{"compound": "Mo2Pt3", "space_group": "P3m1, #156", "system": "external pressure of 12 GPa", "method": "LDA (VWN)", "theoretical band gap [eV]": 0.00}
{"compound": "Ta2Ru4CuNi", "space_group": "P4/mmm, #123", "method": "r2SCAN", "theoretical band gap [eV]": 0.00}
{"compound": "CuAsS4", "space_group": "C2/m, #12", "method": "r2SCAN+D3(BJ)", "theoretical band gap [eV]": 0.00}
{"compound": "ilmenite-type ZnTiO3", "space_group": "R-3", "system": "-1% uniaxial strain along [0001]", "method": "DD-RSH-CAM", "theoretical band gap [eV]": 5.99, "experiment": "unstrained ZnTiO3 (R-3): band gap = 3.1 eV"}
{"compound": "GdSbO4", "space_group": "P2/c, #13", "method": "HSE06", "theoretical band gap [eV]": 3.94}
{"compound": "MnFe8Pt3Pd4", "space_group": "P4mm, #99", "system": "in the MnFe8Co3Pd4 lattice", "method": "HSE12s", "remark": "doubtful: it relaxed to a cell whose proportions differ from the given one's by over 8%", "theoretical band gap [eV]": 0.00}
{"compound": "VPdAu", "space_group": "Pmmm, #47", "method": "OFR2", "theoretical band gap [eV]": 0.00}
{"compound": "Co4Au5", "space_group": "I4/mmm, #139", "system": "without spin polarization", "method": "r2SCAN", "theoretical band gap [eV]": 0.00}
{"compound": "Rb2TlAuH6", "space_group": "Fm-3m, #225", "method": "HSE06", "theoretical band gap [eV]": 0.00}
{"compound": "PbZnO2", "space_group": "P4mm", "method": "HSE06", "theoretical band gap [eV]": 1.74}
{"compound": "LaZrNO2", "space_group": "Imma", "method": "HSE06@PBE", "theoretical band gap [eV]": 3.17, "experiment": "LaZrNO2 (Pnma): band gap = 2.8 eV"}
{"compound": "Rb2KAg3Sb2", "space_group": "R-3m, #166", "method": "GW (G₀W₀@r2SCAN)", "theoretical band gap [eV]": 1.94}